Compound & Symmetry & Case & Theory & Remark & Result & experimental value \\
\hline
Sn2PbSiO8 & Cmmm & on the lattice of Sn2GeSiO8 & DFT-HSE06 & - & calculated band gap 3.23 eV & - \\
MgSnAsP & #24 & - & DFT-PBEsol & without LO-TO splitting & top optical phonon 337 cm⁻¹ & - \\
BaPtGaSn$_{2}$ & #44 & - & DFT-r2SCAN & - & volume 25.5 Å³ per atom & - \\
SnGe$_{8}$Pb$_{3}$ & #25 & - & DFT-HSE06 & - & volume 28.2 Å³ per atom & - \\
Mn6GaSn2Si3 & Cmmm & - & DFT-PBEsol & - & density 7.745 g/cm³; mean distance to the nearest neighbour 2.481 Å; lattice constant a 3.953 Å; lattice constant b 11.88 Å; lattice constant c 6.585 Å; mean distance from Ga to its 12 nearest neighbours 2.745 Å & - \\
α-cristobalite SiO2 & P41212 & +1% biaxial strain in the (100) plane & r2SCANh & - & calculated smallest direct gap 7.089 eV & unstrained SiO2 (P42/mnm): optical gap 8.75 eV (single crystal, 290 K, optical absorption threshold) \\
Ti3WC4 & R-3m & - & DFT-PBEsol & - & energy of formation -0.73 eV per atom & - \\
Cd$_{5}$PbSSe$_{5}$ & #146 & - & PET-MAD-S 1.6 (machine-learned potential) & - & energy of formation -0.69 eV per atom & - \\
Zn$_{3}$Ga$_{2}$Se$_{6}$ & #146 & -1% uniaxial strain along [0001] & DFT-r2SCAN & - & lattice constant a 6.882 Å; lattice constant c 19.16 Å; density 5.130 g/cm³; mean distance to the nearest neighbour 2.405 Å; shortest distance from Se to its first shell of neighbours 2.371 Å; longest distance from Se to its first shell of neighbours 2.514 Å & - \\
kesterite Ag$_{2}$ZnSnTe$_{4}$ & - & - & r2SCAN+SOC & doubtful: the gap is so narrow that the bands may be inverted & mean electron mass 0.04 electron masses & - \\
Sc$_{4}$HgAs$_{4}$Se & R3m, No. 160 & -3% uniaxial strain along [11-20] & DFT-r2SCAN & - & energy relative to the unstrained cell 2.711 meV/atom; uniaxial stress, positive in tension -1.056 GPa & - \\
V$_{4}$CN & #12 & - & DFT-r2SCAN & - & mean distance from the V site to its 3 nearest neighbours 2.003 Å & - \\